Simulation summary

| Crystal | Symmetry | Method | Cell volume per atom [Å^3/atom] | measured |
|---|---|---|---|---|
| orthorhombic C2H8B2F6LiNO | Cmcm | r2SCAN+rVV10 | 9.0 | volume = 9.37 Å³/atom (100 K, diffraction) |
| monoclinic Ga3IrSc6 | P2_1/m | r²SCAN | 19.3 | - |
| tetragonal FeMn3La2Ge4 | P-4m2 | r²SCAN | 19.4 | - |
| monoclinic CdH2Cl2 | C2/m | r2SCAN+rVV10 | 20.5 | - |
| tetragonal AuPtRhHf | I-4m2 | r²SCAN | 16.4 | - |
| monoclinic NbFeRbTe3 | P2_1/m | r2SCAN+rVV10 | 29.0 | - |
| orthorhombic Pt2La3Si3 | Cmcm | r²SCAN | 23.4 | - |
| orthorhombic InCaSrN | Cmcm | r²SCAN | 24.4 | - |
| orthorhombic Ag3Ca4Li | Pmm2 | r²SCAN | 27.7 | - |
| orthorhombic SnAgCa4N2 | Amm2 | r²SCAN | 21.3 | - |
| monoclinic SrHClF2 | P2_1/m | r²SCAN | 15.0 | - |
| Ag4AuZn2 | Pbam | r²SCAN | 16.9 | - |